NiCu$_4$Al$_2$ (010) (space group Cm), d$_{slab}$ = 5.4 Å; hybrid DFT (HSE06); calculated E$_g$: 0.00 eV
HfGeN$_2$O (010) (space group Cc), d$_{slab}$ = 12.3 Å; HSE03; valence band maximum below the vacuum level: 5.41 eV
Mg$_7$In$_4$Sn (space group P$\bar{3}$m1), neutral In-site vacancy (site 1 of 2), 48-atom simulation cell; DFT (PBEsol); DOS near E$_F$ (about ±0.4 eV): 0.376 states/eV per atom
SnGeTe2 (space group Pm); HSEsol+SOC; calculated maximum gap around the Fermi energy: 0.487 eV; calculated E$_{LUMO}$ − E$_{HOMO}$: 0.487 eV
Zr5S2Se8 (space group C2/m), neutral Se vacancy (site 4 of 4), 30-atom cell, from the pure elements; r²SCAN+D3(BJ); defect formation energy: 3.57 eV
D019 MoCo3 (space group P63/mmc), Bi substituting for Co, 1 in 18; DFT (PBEsol); substitutional energy: 3.24 eV
HfZr2S6 (space group P-3m1), (11-20) surface, 7.0 Å film; hybrid DFT (HSE06); calculated E$_g$ (direct): 1.943 eV
Sr$_2$NiCuP$_2$ (11$\bar{2}$0) (space group P$\bar{6}$m2), d$_{slab}$ = 7.9 Å; DFT (r2SCAN); surface energy γ: 1.07 J m⁻²
HfNbIn (110) (space group I4mm), d$_{slab}$ = 7.5 Å; PET-OMAD-S (machine-learned potential); surface energy γ: 1.77 J m⁻²
C40 vanadium disilicide (11$\bar{2}$0), d$_{slab}$ = 5.3 Å; DFT (r2SCAN); DOS near E$_F$ (about ±0.2 eV): 0.657 states/eV per atom
ScRh$_3$Si$_7$ (space group R$\bar{3}$c); hybrid DFT (HSE06); DOS near E$_F$ (about ±0.4 eV): 0.130 states/eV per atom
Ga$_2$AlN$_3$ (space group Pm), Mg incorporated on the Al sublattice (site 2 of 2), on 1 of 8 sublattice sites; hybrid DFT (HSE06) (remark: doubtful: a missing or small moment may come from starting with too little spin, or none); calculated maximum gap around the Fermi energy: 3.598 eV; calculated E$_{LUMO}$ − E$_{HOMO}$: 0.000 eV; total spin moment per cell: 0.000 μB; largest atomic spin magnetic moment: 0.000 μB [observed: Ga2AlN3 (alloy, P63mc): band gap = 4.09 eV (film, photoluminescence peak)]
Fe$_5$Co$_7$ (space group P3m1); DFT (r2SCAN) (remark: doubtful: it includes the strain energy of another functional's geometry); formation energy per atom: 0.17 eV/atom
In$_3$Sn (111) (space group Pm$\bar{3}$m), d$_{slab}$ = 13.6 Å; HISS (remark: doubtful); DOS near E$_F$ (about ±0.2 eV): 0.487 states/eV per atom
Ra$_2$CuInO$_4$ (space group P4/mmm), Ti incorporated on the In sublattice, on 1 of 4 sublattice sites; DFT (r2SCAN); lattice constant a: 4.217 Å; lattice parameter c: 8.113 Å; average distance from the dopant site to its 6 nearest neighbors: 2.008 Å; ΔV$_{atom}$/V$_{atom}$: -1.947 %
Sc$_2$HfB$_6$ (space group P6/mmm); WC; calculated E$_g$: 0.00 eV
PbFCl-type NdSF (100), d$_{slab}$ = 5.8 Å; DFT (r2SCAN) (remark: doubtful: the cell isn't fully relaxed); E$_{vac}$ − E$_{CBM}$: 4.62 eV
stannite Cu2ZnGeS4 (space group I-42m), Re substituting for Zn, 1 in 5; DFT (r2SCAN) (remark: doubtful: the moment doesn't fit the electron count, so bands are partly filled on this k-mesh); total spin moment per cell: 0.779 μB; largest atomic spin magnetic moment: 0.118 μB
YCrO$_3$ (yttrium orthochromite) (space group Pnma), (001) slab, d$_{slab}$ = 10.4 Å; DFT (r2SCAN) (remark: not the ground state); calculated E$_g$: 1.38 eV
ordered Hf$_{0.25}$Zr$_{0.75}$P (space group P3m1), neutral P-site vacancy (site 3 of 4), relative to the pure elements, supercell of 32 atoms; r²SCAN+SOC (remark: doubtful: it includes the strain energy of another functional's geometry); defect formation energy: 4.11 eV
ZnInGa, (001)-oriented film, about 12 Å thick, orientation given in the ordered crystal's axes, with cadmium in place of the outermost gallium; HSE03 (remark: doubtful); DOS near E$_F$ (about ±0.2 eV): 0.388 states/eV per atom
La$_3$Pd$_6$Zn$_2$Al, (10$\bar{1}$0)-oriented film, about 10 Å thick, orientation given in the ordered crystal's axes, with yttrium in place of the outermost lanthanum; DFT (PBEsol) (remark: doubtful: the cells may differ in a second way, such as a distortion that only some of them made, so their differences needn't come from the stated change); vacuum work function: 4.18 eV
Ni$_3$ZnSi$_2$ (space group P6/mmm), Co incorporated on the Ni sublattice, on 1 of 18 sublattice sites; DFT (r2SCAN); substitutional energy: 0.38 eV
Y$_2$RhPt$_5$ (space group Pbam), neutral Pt antisite on the Y site, relative to the pure elements, supercell of 32 atoms; DFT (PBEsol); defect formation energy: 4.03 eV
Nb$_5$In (space group P4/mmm), neutral In-site vacancy, 24-atom simulation cell; mBEEF; DOS near E$_F$ (about ±0.4 eV): 0.907 states/eV per atom
MgCdSSe (space group Cm), Na incorporated on the Mg sublattice (next to 1 S and 3 Se), on 1 of 8 sublattice sites; DFT (PBEsol) (remark: doubtful: the moment doesn't fit the electron count, so bands are partly filled on this k-mesh); total spin moment per cell: 0.781 μB; largest atomic spin magnetic moment: 0.189 μB
MgCuS$_2$ (11$\bar{2}$0) (space group P3m1), d$_{slab}$ = 5.7 Å; DFT-LDA (remark: doubtful: it includes the strain energy of another functional's geometry); surface energy γ: 0.69 J m⁻²
In$_3$Ga$_3$AlAs$_7$ (space group P1), neutral Al antisite on the Ga site (site 2 of 3), relative to the pure elements, supercell of 28 atoms; hybrid DFT (HSE06); defect formation energy: -0.34 eV
CdHg$_3$ZnSe$_5$ (space group Imm2), neutral Zn antisite on the Hg site (site 1 of 3), relative to the pure elements, supercell of 30 atoms; hybrid DFT (HSE06) (remark: doubtful: it includes the strain energy of another functional's geometry); defect formation energy: -1.08 eV
IrAl$_6$Si$_2$ (space group P31m), Ru incorporated on the Ir sublattice, on 1 of 6 sublattice sites; SCAN (remark: doubtful); DOS near E$_F$ (about ±0.4 eV): 0.254 states/eV per atom
ordered Al$_{0.5}$In$_{0.5}$N (space group Cmmm); hybrid DFT (HSE06); calculated E$_g$: 2.64 eV [observed: Al0.5In0.5N (alloy, wurtzite, P63mc): optical gap = 2.56 eV (film, sputtered on sapphire, degenerate n-type 10^20-10^21 cm-3, Burstein-Moss shifted)]
Ni2SnSb (space group P-6m2), (11-20) surface, 9.8 Å film; DFT (r2SCAN); DOS near E$_F$ (about ±0.2 eV): 0.589 states/eV per atom